Formula, Space group, System, Functional, Remark, Result, lab value
BaAgCuSb2, -, "(100) film, about 7 Å thick (on the ordered crystal's own axes), with Au for the outermost Cu", PBEsol, -, calculated band gap 0.00 eV, -
Au9Sn, C2/m, "(010) surface, 6.2 Å film", r²SCAN, -, mean distance to the nearest neighbour 2.858 Å; distance between the film's outermost nuclei 4.379 Å; shortest distance between two atoms 2.826 Å, -
Sr2Mg6Zn3, P-62m, "(10-10) surface, 22.1 Å film", HSE06, doubtful: it includes the strain energy of another functional's geometry, surface energy 0.65 J/m², -
Cu3Au-type Pt3Sn, -, -, r2SCAN-L, -, density of states within about 0.2 eV of the Fermi level 0.302 states/eV per atom; mean Fermi velocity 3.025 10⁵ m/s, -
ZrSiO4 (zirconium silicate), I4_1/amd, "substitutional Sb on the Zr site (Sb_{Zr}), 1 in 8", r2SCAN+D3(BJ), -, net spin moment of the cell 1 μB; largest spin moment on one atom 0.272 μB, -
V3W2Al, P4/mmm, "neutral vanadium-on-Al antisite defect, 24-atom cell", HSE06, -, density of states within about 0.4 eV of the Fermi level 0.652 states/eV per atom, -
TiPt3, I4/mmm, -, PBEsol, -, volume 14.9 Å³ per atom, TiPt3 (P-3m1): volume = 14.61 Å³/atom (diffraction)
Fe3Si (triiron silicide), P6_3/mmc, "(0001) slab, 4.1 Å film", SevenNet-0 (machine-learned potential), -, surface energy 1.76 J/m², -
Sr2LaInTe4, P2/m, "neutral vacant Sr site (Va_{Sr}) (site 2 of 2), 32-atom cell, from the pure elements", HSE06, doubtful: it includes the strain energy of another functional's geometry, defect formation energy 4.13 eV, -
Ba2GeTe4, P2_1/m, -, M06, -, calculated band gap 1.93 eV, -
Y2Pt, Pnma, -, HSE06, doubtful: it includes the strain energy of another functional's geometry, energy of formation -1.05 eV per atom, -
CsVI3, P63/mmc, -, r²SCAN, not the ground state, largest spin moment on one atom 2.796 μB, "ordered moment = 1.6 μB (CsNiCl3 type, for V, extrapolated to 0 K)"